First-principles data

Crystal & Symmetry & System & Method & Remark & Result & experiment \\
\hline
NbVO5 & Cm & strained +6.75% in shear between [010] and [100] & DFT-r2SCAN & - & strain energy 4.650 meV per atom; shear stress σs 1.711 GPa & - \\
LiAgS & F-43m & - & DFT-PBEsol & - & min. optical phonon freq. at Γ (imag. as negative) 150.9 1/cm & - \\
hexagonal close-packed Nb & - & - & DFT-r2SCAN & - & electronic density of states near the Fermi level (within about 0.2 eV) 1.267 states/eV per atom; average electron speed at the Fermi level 5.145 10⁵ m/s & - \\
HfZrO4 & Cmmm & strained +6.75% in shear between [100] and [010] & HSE06@PBE & - & calculated band gap 5.55 eV & - \\
LaYAl2O6 & R32 & +0.5% [0001] uniaxial strain & TPSS & - & calculated direct band gap 4.751 eV & - \\
TaVO5 & Cmmm & - & DFT-r2SCAN & - & electronic density of states near the Fermi level (within about 0.4 eV) 0.105 states/eV per atom & - \\
Si3Ge5 & Pmm2 & +1.5% biaxial strain in (100), no Poisson relaxation & PET-OMat-S (machine-learned potential) & - & min. optical phonon freq. at Γ (imag. as negative) 82.37 1/cm & - \\
ReSSe & R3m & - & r2SCAN+D3(BJ) & - & calculated band gap 0.00 eV & ReSSe (alloy, P-1): optical gap = 1.39 eV (exciton peak in optical absorption) \\
Cs2Ba2Cl3Br3 & P-4m2 & - & DFT-PBE & - & conduction-band effective mass 0.44 mₑ & - \\
PtAu & P-6m2 & -0.5% [0001] uniaxial strain & EAM (force field) & - & strain energy 0.212 meV per atom; uniaxial stress σ (positive in tension) -0.845 GPa & - \\
CsTlF2 & P4/mmm & lattice fixed to that of CsKF2 & HSEsol & - & calculated band gap 3.98 eV & - \\
SnSi4C5 & R3m & - & DFT-PBE & - & conduction-band effective mass 0.39 mₑ & - \\
CdZnSSe & P3m1 & - & PET-OMat-S (machine-learned potential) & - & B0 52 GPa & - \\
Pb2SeTe & P4mm & -1% uniaxial strain along [001] & GLLB-SC & - & calculated band gap 0.88 eV & unstrained PbSe0.5Te0.5 (alloy, Fm-3m): band gap = 0.3 eV (300 K, optical gap) \\
GaSn2 & Fm-3m & - & DFT-r2SCAN & - & atomic volume 26.6 Å³/atom & - \\
cubic GeSe & - & external pressure of 3 GPa & DFT-PBEsol & - & atomic volume 20.6 Å³/atom & GeSe (Pnma) at ambient pressure: volume = 22.91 Å³/atom (diffraction) \\
wurtzite ZnS & - & under biaxial strain of -1.2% in the (11-20) plane & revPBE & - & calculated direct band gap 2.149 eV & unstrained ZnS (2H, P63mc): band gap = 3.91 eV (2 K, gap at Gamma) \\
SnSiO4 & C2221 & - & PBE+D3(BJ) & - & conduction-band effective mass 0.57 mₑ & - \\
MnZnS2 & Cm & under biaxial strain of +1.5% in the (001) plane & DFT-PBEsol & - & hole effective mass mh* harmonically averaged over directions 1.269 mₑ; maximum atom-resolved spin moment 4.024 μ_B; strain energy 2.641 meV per atom; average of the two in-plane principal stresses (tension taken as positive) 1.517 GPa & - \\
paraelectric SrBi2Ta2O9 & I4/mmm & external pressure of 2 GPa & mBJ & - & conduction-band effective mass 0.54 mₑ & - \\
Pb6S5Se & P-6m2 & - & DFT-PBE & doubtful: it includes the strain energy of another functional's geometry & heat of formation -0.49 eV atom⁻¹ & - \\
HGaO2 & Pmn21 & lattice fixed to that of HAlO2 & PET-OMAD-S (machine-learned potential) & doubtful & Hill shear modulus 130.7 GPa; isotropic Young's modulus in the Voigt–Reuss–Hill (VRH) scheme 342.6 GPa; VRH Poisson's ratio 0.310; vL (polycrystal) 8.841 km s⁻¹; speed of sound (shear waves, polycrystal) 4.636 km s⁻¹; Debye temperature (elastic) 806.5 K & - \\
LiRhZn2 & Fm-3m & - & DFT-PBEsol & - & heat of formation -0.38 eV atom⁻¹ & - \\
TiCo6Si6 & P6/mmm & lattice fixed to that of TiCo6Ge6 & DFT-PBEsol & - & total magnetic moment per atom 0.03 μB/atom & - \\